Q: What does DFT-r2SCAN give for ZrRhPdCu [Pmmm]?
A: The volume is 15.1 Å³ per atom.

Q: What does HSE06+D3 give for N (elemental nitrogen) [Immm] (at 6 GPa)?
A: The change in volume is -35.06 %.

Q: What does PET-OMat-S (machine-learned potential) give for Al4Ni [I4/m] (+1.2% biaxial strain in the (001) plane)?
A: The energy relative to the unstrained cell is 1.688 meV/atom and the mean in-plane stress, positive in tension is 1.592 GPa.

Q: What does DFT (LDA) give for SnAl2MgO6 [P-3m1]?
A: The theoretical smallest direct gap is 0.157 eV.

Task: estimate the DFT-r2SCAN result for AlNaS2 [I-42d].
Answer: volume 22.4 Å³ per atom

Task: estimate the DFT-r2SCAN result for Fe2NpSi2 [I4/mmm] (remark: doubtful: it relaxed to a cell whose proportions differ from the given one's by over 8%).
Answer: volume 15.8 Å³ per atom

Q: What does DFT-r2SCAN give for In3GaTa4O16 [C2]?
A: The volume is 11.8 Å³ per atom.

Q: What does WC give for Cs2TaBr6 [Fm-3m]?
A: The volume is 32.9 Å³ per atom.

Task: estimate the WC result for Ni2NbSi2 [I4/mmm].
Answer: energy of formation -0.63 eV per atom

Q: What does DFT-PBEsol give for Zn3Pt2Ce [P6/mmm] (remark: doubtful)?
A: The net moment is 0.10 μB per atom.

Task: estimate the DFT (LDA) result for Sc2S2Te [I4/mmm] (remark: doubtful: the gap is so narrow that the bands may be inverted).
Answer: hole mass (harmonic mean over directions) 0.376 m_e

Q: What does MACE-MPA-0 (machine-learned potential) give for AgCs3Ge4 [Pmmn]?
A: The energy of formation is -0.20 eV per atom.

Q: What does MACE-MPA-0 (machine-learned potential) give for Pd2ScBaSb2 [P-3m1]?
A: The lowest optical phonon at the zone centre (negative if imaginary) is 59.54 cm⁻¹.

Q: What does SOGGA give for CuIr6Fe [P4/mmm] (remark: doubtful)?
A: The volume is 13.3 Å³ per atom.

Task: estimate the DFT-PBEsol result for Bi2ScHf3As2 [P3m1].
Answer: density of states within about 0.2 eV of the Fermi level 0.500 states/eV per atom, shear modulus (Hill average) 53.40 GPa, Young's modulus (Hill average) 136.7 GPa, elastic constant C11 145.6 GPa, elastic constant C12 71.36 GPa and elastic constant C13 84.73 GPa

Task: estimate the r2SCAN+D3(BJ) result for C20H10N2 [P-1] (at 4.5 GPa).
Answer: longest distance from H to its first shell of neighbours 1.083 Å and change in volume -16.27 %

Task: estimate the MACE-MPA-0 (machine-learned potential) result for Sn3ZrS7Se [R3m].
Answer: shear modulus (Hill average) 21.91 GPa, Young's modulus (Hill average) 54.43 GPa, elastic constant C11 71.79 GPa, elastic constant C12 21.84 GPa, elastic constant C13 14.94 GPa and elastic constant C33 69.82 GPa

Q: What does DFT-HSE06 give for Ga2Ag3Ni3 [Pmmm]?
A: The theoretical band gap is 0.00 eV.

Q: What does DFT-r2SCAN give for GaNi2Pt [I-4m2]?
A: The energy of formation is -0.36 eV per atom.

Task: estimate the r2SCAN+D3(BJ) result for C8H10 [P21/c] (at 1 GPa).
Answer: theoretical smallest direct gap 4.414 eV

Q: What does DFT-r2SCAN give for chalcopyrite cadmium silicon diphosphide (+1.5% biaxial strain in the (001) plane, other dimensions held)?
A: The hole mass (harmonic mean over directions) is 0.285 m_e, the energy relative to the unstrained cell is 5.335 meV/atom and the mean in-plane stress, positive in tension is 2.597 GPa.
Experimentally, unstrained CdSiP2 (chalcopyrite, I-42d) has a hole mass of 0.7 m_e.

Task: estimate the DFT-HSE06 result for Al3Ag2Sr [P6/mmm].
Answer: theoretical band gap 0.00 eV

Task: estimate the DFT-HSE06 result for Cs3H2F [I4/mmm].
Answer: energy of formation -1.02 eV per atom

Q: What does DFT-PBEsol give for Hf2ScRbO6 [P4/mmm] (on the lattice of RbAlHf2O6)?
A: The lowest optical phonon at the zone centre (negative if imaginary) is -190.6 cm⁻¹, the mean electronic relative permittivity is 4.580 and the long-wavelength refractive index (mean over directions) is 2.140.

Task: estimate the r2SCAN+D3(BJ) result for C24H16 [P21] (at 8 GPa) (remark: doubtful: the cell isn't fully relaxed; without LO-TO splitting).
Answer: top optical phonon 3303 cm⁻¹

Q: What does DFT-PBEsol give for PtRh6Mg [C2/m]?
A: The volume is 13.9 Å³ per atom.

Q: What does DFT-HSE06 give for Ag2InYBa2S2Se4 [C2/m] (+1.5% uniaxial strain along [100])?
A: The lattice constant a is 14.08 Å, the lattice constant b is 4.185 Å, the lattice constant c is 10.55 Å, the density is 5.736 g/cm³, the mean distance to the nearest neighbour is 2.719 Å and the shortest distance from S to its first shell of neighbours is 2.546 Å.

Q: What does TM give for W3HfSe5Te3 [P3m1] (remark: doubtful: it includes the strain energy of another functional's geometry)?
A: The energy of formation is -0.34 eV per atom.

Q: What does RPA@r2SCAN give for SrCl2 (strontium dichloride) [P-3m1]?
A: The energy of formation is -2.76 eV per atom.
Measurements on SrCl2 (cubic, Fm-3m) find a formation enthalpy of -828.9 kJ/mol, or -2.864 eV/atom (298 K).

Task: estimate the DFT-HSE06 result for Ga5Mn2 [P4/mbm] (-1.5% biaxial strain in the (001) plane).
Answer: density of states within about 0.4 eV of the Fermi level 0.344 states/eV per atom, spin polarisation near the Fermi level -12.97 % and largest spin moment on one atom 3.659 μB
When unstrained Ga5Mn2 (P4/mbm) is measured, the ordered moment is 1.777 μB (for Mn, neutron diffraction).

Task: estimate the MACE-MPA-0 (machine-learned potential) result for TaAlMg2O6 [R3] (on the lattice of Mg2ScTaO6).
Answer: bulk modulus 98 GPa

Q: What does DFT-PBEsol give for FeSc2Mg [P4/mmm] (-1% biaxial strain in the (001) plane)?
A: The density of states within about 0.2 eV of the Fermi level is 0.485 states/eV per atom, the energy relative to the unstrained cell is 1.937 meV/atom and the mean in-plane stress, positive in tension is -1.395 GPa.